Compound  Space group  Theory  Remark  Result  experiment
CrRbCl3  C2/c  r2SCAN+rVV10  -  mass density 3.16 g/cm³; ΔE vs. competing phases 17 meV/atom; crystal binding energy relative to isolated atoms 3.54 eV/atom  -
Bi5TiPr3  P6_3/mcm  r2SCAN+rVV10  -  B0 62 GPa  -
CoSiF8  C2/m  r2SCAN+U  -  volume per atom 11.5 Å³/atom  -
La2CsBr5  I4/mcm  HSE06+D3  -  theoretical direct band gap 0.78 eV; mass density 5.33 g/cm³; ΔE vs. competing phases 45 meV/atom  -
AcTlSe2  I4_1/amd  r2SCANh  -  theoretical bandgap 2.06 eV  -
VCl2  Pmmn  r2SCAN+rVV10  -  largest local moment 2.33 μB; net magnetization 0.00 T; lowest energy among non-FM spin configurations, referenced to FM -124 meV per magnetic atom  -
FeRbO2  I-42d  PBE  -  mass density 4.17 g/cm³; ΔE vs. competing phases -124 meV/atom; crystal binding energy relative to isolated atoms 4.49 eV/atom  -
MnHfN2  I41/amd  r2SCAN+rVV10  -  volume per atom 11.2 Å³/atom  -
Co2SiO4  I-42d  r2SCAN+U  -  mass density 4.32 g/cm³; ΔE vs. competing phases 10 meV/atom  Co2SiO4 (Pnma): density = 4.63 g/cm³
Mg3O5H4  P-3m1  vdW-DF-cx  -  total magnetic moment per atom 0.00 μ_B/atom  -
ZnLuKSe3  Cmcm  r2SCAN+rVV10  -  total magnetic moment per atom 0.00 μ_B/atom  -
HgTl2O2  R-3m  r2SCAN+rVV10  -  formation energy from the elements -0.59 eV/atom  -
CsAg3Te2  P-3m1  HSEsol  -  volume per atom 38.1 Å³/atom  -
VScCs2F6  I4/mmm  r2SCAN+U  -  largest local moment 2.55 μB; net magnetization 0.00 T; lowest energy among non-FM spin configurations, referenced to FM -1 meV per magnetic atom  -
CaICl  P-3m1  r²SCAN  -  volume per atom 35.5 Å³/atom  -
rock-salt ScC  -  PBE  -  total magnetic moment per atom 0.00 μ_B/atom  -
MnClF2  I4/mcm  r2SCAN+U+rVV10  -  mass density 3.18 g/cm³; ΔE vs. competing phases 76 meV/atom; electronic DOS g(EF) 0.09 per eV per atom  -
GdIr2Si  Cmcm  r²SCAN  -  G 70.3 GPa; E 187 GPa  -
CuAlBr4  P-42c  r2SCAN+rVV10  -  total magnetic moment per atom 0.00 μ_B/atom  -
Ba18Dy7Ga5O36  P321  HSE06  4f moments left out  total magnetic moment per atom 0.00 μ_B/atom  -
ThTe2Se  Cmcm  HSEsol  -  volume per atom 28.3 Å³/atom  -
HgSbI  Imma  r²SCAN  -  formation energy from the elements -0.16 eV/atom  -
AgRb2BrF8  Immm  HSE06, on r2SCAN's cells  -  dE_g/dP (HSE06) -7.7 meV per GPa; band-gap deformation potential ∂Eg/∂ln V calculated with HSE06 0.19 eV  -
BaTeO3  P2_1/m  PBE  -  volume per atom 19.4 Å³/atom  volume = 18.76 Å³/atom (diffraction)
KV2O4  Pnma  r2SCAN+U  -  formation energy from the elements -2.35 eV/atom  -
BeHCl  Cmc2_1  r2SCAN+rVV10  -  volume per atom 14.2 Å³/atom  -
TiMg2C2  P-3m1  r²SCAN  -  formation energy from the elements -0.04 eV/atom  -
Mn3Ca2Si5N10  P1  r²SCAN  -  total magnetic moment per atom 0.00 μ_B/atom  -
HfK2S3  Cmc2_1  r2SCAN+rVV10  -  formation energy from the elements -1.72 eV/atom  -
LaMg2Si2  P4/mmm  r²SCAN  -  volume per atom 21.7 Å³/atom  -
Ca2Ga2SiO8H2  I-42m  r2SCAN+rVV10  -  formation energy from the elements -2.52 eV/atom  -
AuAgRbCs  F-43m  r²SCAN  -  mass density 5.61 g/cm³; ΔE vs. competing phases 100 meV/atom; crystal binding energy relative to isolated atoms 2.02 eV/atom; electronic DOS g(EF) 0.00 per eV per atom  -